First-principles data

When an interstitial aluminum atom (Al_i) in BiIn2GaS6 in P2_1/m is calculated with the study of a defect in DD-RSH-CAM (with r2SCAN+rVV10's lattice and size correction), the depth of the deepest CTL from the closest band edge (DD-RSH-CAM functional) is 1.49 eV.
We ran DFT (r2SCAN) on MgCd2MnTe4 in Pmm2 and found that its magnetic moment per atom is 0.00 μ_B/atom.
When BiNbO4 in P-1 is calculated with DD-r2SCANH with spin-orbit coupling, the DD-r2SCANH minimum direct gap minus fundamental gap is 0.01 eV.
We ran vdW-DF3-opt2 on a (1 1 0)-oriented surface of fcc strontium and found that its electron work function is 2.76 eV. Measurements on Sr (Fm-3m) find a work function of 2.74 eV (mean of literature values, surface cleanliness less certain).
When Mg3HgS4 in P-43m is calculated with DD-r2SCANH with spin-orbit coupling, the DD-r2SCANH minimum direct gap minus fundamental gap is 0.00 eV.
When Nd3MnBi5 in P6_3/mcm is calculated with r2SCAN+rVV10, the E_f is -0.74 eV per atom.
When Zr7N8 in Fm-3m is calculated with DFT (r2SCAN), the mass density is 6.57 g/cm^3, the ΔE vs. competing phases is 22 meV/atom, the E_coh per atom is 7.08 eV per atom and the DOS at E_F is 0.19 per eV per atom.
We ran r2SCAN, against HSE06's band edges on an interstitial carbon atom (C_i) in zinc(II) selenide and found that its defect donor level below the conduction band edge is 1.34 eV, its acceptor CTL w.r.t. VBM is 2.01 eV and its trap depth of the deepest defect level, relative to the nearest band edge is 1.07 eV.
When Hg2Mo2O7 in P2/c is calculated with hybrid DFT (HSE06), the calculated direct gap E_g^dir is 3.37 eV.
When SmBiTe3 in R3m is calculated with HSE06+D3 (remark: 4f moments left out), the magnetic moment per atom is 0.00 μ_B/atom.
When lithium hexafluoroniobate in R-3 is calculated with r2SCAN+rVV10, the magnetic moment per atom is 0.00 μ_B/atom.
We ran DFT (r2SCAN) on Lu6WO12 in R-3 and found that its E_f is -3.60 eV per atom.
When K3Nb6SBr17 in C2/c is calculated with hybrid DFT (HSE06), the calculated bandgap is 0.82 eV.
When HfTa5C5 in Cm is calculated with DFT (r2SCAN), the modulus of rigidity is 182 GPa and the Young's modulus E is 446 GPa.
When a (0 0 1)-oriented surface of ordered Zr0.5Ti1.5Ge in I4mm is calculated with DFT (r2SCAN), the surface energy per unit area is 1.60 J/m^2.
When an interstitial phosphorus atom (P_i) in beta-niobium subcarbide is calculated with DFT (r2SCAN) (remark: with one C atom pushed out of its site, with the framework broken), the binding energy of a single interstitial P atom is 0.24 eV.
When double perovskite barium nickel tungstate is calculated with r2SCAN+U, the E_f is -2.62 eV per atom.
We ran RPA, on RPBE's structures on a (1 0 0)-oriented surface of HfRh3B in Pm-3m and found that its RPA adsorption energy of CO is -1.69 eV.
We ran DFT (r2SCAN) on Ta4W in I4/m and found that its ρλ product is 6.5 10⁻¹⁶ Ω m², its ρ_0λ along the optimal transport axis is 4.8 10⁻¹⁶ Ω m², its ρλ figure of merit along the least favorable axis is 7.8 10⁻¹⁶ Ω m² and its net transport spin polarization along the majority-spin direction is 0.00 %.
When beryllia in P4_2/mnm is calculated with a fit to the RPA's screening (on r2SCAN's bands), the inverse range of the dielectric screening is 1.53 Å⁻¹.
We ran r2SCAN+rVV10 on a (1 1 0)-oriented surface of Pb2PtO4 in Pbam and found that its surface energy per unit area is 0.54 J/m^2.
We ran DFT (r2SCAN) on a (1 1 1)-oriented surface of Cu15Ge4 in I-43d (remark: on the Cu side of (111), next to Cu) and found that its activation barrier E_a for NH3(ads) dissociation calculated with the r2SCAN functional is 1.62 eV, its energy barrier for dissociating gaseous NH3 on the surface (r²SCAN) is 0.59 eV, its r2SCAN energy of NH3 fragments coadsorbed on neighboring sites is -0.57 eV and its NH3 dissociation TS energy (r2SCAN) is 0.586 eV.
We ran DFT (r2SCAN) on CsLi7(P2O7)2 in P-1 and found that its E_f is -2.54 eV per atom.
When shortite Na2Ca2(CO3)3 is calculated with hybrid DFT (HSE06), the calculated direct gap E_g^dir is 6.66 eV. As measured, it has an optical gap of 6.05 eV (powder, UV cutoff edge in diffuse reflectance).